First-principles data

Within r2SCAN, a neutral gallium-site vacancy (site 4 of 4) in monoclinic ordered Ga0.8Al0.2As0.2Sb0.8 in Cm, monoclinic (30-site supercell) is found to have a theoretical maximum gap around the Fermi energy of 0.455 eV and a theoretical gap between the highest occupied and lowest unoccupied levels of 0.000 eV.
orthorhombic Co3PdNi in Cmcm, orthorhombic was studied in LDA (remark: doubtful: it includes the strain energy of another functional's geometry), where its E_f equals 0.07 eV/atom.
Ca2RhIn8 in P4/mmm was studied in r2SCAN+D3(BJ)-ATM, where its DOS within ~0.4 eV of E_F equals 0.382 states/eV per atom.
Within LDA, a neutral As-on-Sb antisite (next to 3 Al and 1 Ga) in Ga3Al3As4Sb2 in P3m1 (48-atom cell, from the pure elements) (remark: doubtful: it includes the strain energy of another functional's geometry) is found to have a formation enthalpy of -0.66 eV.
Within LDA, hexagonal KTe(11-20) in P63/mmc, hexagonal (d_slab = 13.9 Å) is found to have an electron affinity of 3.35 eV.
A neutral chlorine-site vacancy in cubic MgInCl3 in Pm-3m, cubic (40-atom host supercell, chemical potentials taken from the elemental phases) was studied in PET-OMat-S (machine-learned potential), where its formation enthalpy equals 3.11 eV.
Within HSE06, wurtzite BeO in P63mc, hexagonal is found to have a theoretical maximum gap around the Fermi energy of 9.532 eV and a theoretical gap between the highest occupied and lowest unoccupied levels of 9.532 eV. As measured, it has a band gap of 10.6 eV.
Mg4SiGe in P4/mmm was studied in PBEsol, where its theoretical bandgap energy equals 0.00 eV.
monoclinic ordered In0.2Al0.8As0.6Sb0.4 in C2, monoclinic was studied in PET-OMat-S (machine-learned potential) (remark: without LO-TO splitting), where its highest-frequency Γ mode without LO–TO splitting equals 331 cm-1.
Within r2SCAN, a neutral gallium-site vacancy in hexagonal LaRh3Ga2 in P6/mmm, hexagonal (36-site supercell) is found to have a DOS within ~0.4 eV of E_F of 0.498 states/eV per atom.
A neutral As vacancy in GaAl3N3As in P3m1 (32-atom cell) was studied in r2SCAN, where its DOS within ~0.4 eV of E_F equals 0.132 states/eV per atom.
A thin (110)-oriented layer of MnAl4 (thickness ≈ 9 Å, indexed as {210} in the underlying cubic cell, Tl substituted for the outermost Al) was studied in r2SCAN (remark: doubtful), where its E_vac − E_F equals 4.02 eV.
Within rVV10, a freestanding sheet of trigonal Mn2CoO6 in P-31m, trigonal (2 monolayers) is found to have a DOS within ~0.2 eV of E_F of 0.555 states/eV per atom, a spin polarization ratio near the Fermi energy of -18.87 % and a largest single-site spin moment (m_max) of 2.522 μ_B.
Within HSE06, a selenium substitutional on tantalum in B-Ta2O5 in C2/c, monoclinic (sublattice concentration 1/12) is found to have a theoretical maximum gap around the Fermi energy of 2.526 eV, a theoretical gap between the highest occupied and lowest unoccupied levels of 1.239 eV, a total magnetic moment per cell of 1 μ_B and a largest single-site spin moment (m_max) of 0.200 μ_B. In the lab, undoped Ta2O5 (Amm2) shows a band gap of 4.0 eV (powder, diffuse reflectance).
Within r2SCAN, the neutral indium self-interstitial in monoclinic ordered In0.5Al0.5N in Cm, monoclinic (32-site supercell) is found to have a largest displacement of a host atom of 1.198 Å.
Within PBEsol, tetragonal CaIrPtSi2(100) in P4/nmm, tetragonal (d_slab = 4.1 Å) is found to have an E_vac − E_F of 4.16 eV.
A molybdenum substitutional on vanadium in tetragonal Ta5VSn2 in P-4m2, tetragonal (sublattice concentration 1/4) was studied in OFR2 (remark: doubtful: it includes the strain energy of another functional's geometry), where its energy of substitution equals -0.24 eV.
Within WC, hexagonal Cd3Y3Au2Ag in P-62m, hexagonal is found to have a theoretical bandgap energy of 0.00 eV.
Pt2Pd8Sn in C2/m was studied in PBEsol, where its E_f equals -0.22 eV/atom.
tetragonal Ba2LaRh in P4/nmm, tetragonal was studied in PBEsol, where its E_f equals -0.29 eV/atom.
Within r2SCAN, orthorhombic ZrMoO4(100) in Cmmm, orthorhombic (d_slab = 10.0 Å) is found to have a mean distance to the closest neighbouring atom of 1.981 Å, a film thickness measured between the outermost atomic centers of 9.259 Å and a minimum atomic pair distance r_min of 1.892 Å.
Within r2SCAN+D3(BJ)-ATM, Zn substituting for Ge (4-fold site) in Ti2IrGe2 in C2/m (1 in 12) is found to have a DOS within ~0.4 eV of E_F of 0.583 states/eV per atom.
Within HSE06, tetragonal LiLuS2 in I41/amd, tetragonal is found to have a theoretical bandgap energy of 2.98 eV.
Within PBEsol, hexagonal BaMgCu2 in P63/mmc, hexagonal is found to have a DOS within ~0.2 eV of E_F of 0.584 states/eV per atom.
Within HSE06, orthorhombic BaLaSi2(100) in Cmcm, orthorhombic (d_slab = 9.1 Å) is found to have an E_vac − E_F of 2.93 eV.
rhombohedral AuSn2Sb in R-3m, rhombohedral was studied in PBEsol, where its DOS within ~0.4 eV of E_F equals 0.453 states/eV per atom.
Within HSE06, monoclinic Ba2Y2O5(010) in C2/m, monoclinic (d_slab = 4.3 Å) is found to have a theoretical bandgap energy of 3.58 eV.
A neutral titanium-site vacancy (15-fold site) in hexagonal Ti5Pt3 in P63/mcm, hexagonal (32-site supercell) was studied in SOGGA, where its DOS within ~0.4 eV of E_F equals 1.192 states/eV per atom.
Within HSE06, tetragonal YNbO4(101) in I41/a, tetragonal (d_slab = 9.3 Å) (remark: doubtful: the cells may differ in a second way, such as a distortion that only some of them made, so their differences needn't come from the stated change) is found to have a theoretical bandgap energy of 5.31 eV. Measurements on bulk YNbO4 (C2/c) find a band gap of 4.4 eV (transmittance).
A neutral As vacancy in Pd8As2P in P-1 (33-atom cell) was studied in r2SCAN, where its DOS within ~0.4 eV of E_F equals 0.399 states/eV per atom.
Within r2SCAN, tetragonal La2Pd5Ge2 in P4/mmm, tetragonal is found to have a unit-cell edge length a of 4.376 Å and a unit-cell parameter c of 9.000 Å.
Within LDA, a phosphorus substitutional on carbon in hexagonal Si3C in P-6m2, hexagonal (sublattice concentration 1/8) is found to have a DOS within ~0.4 eV of E_F of 0.166 states/eV per atom.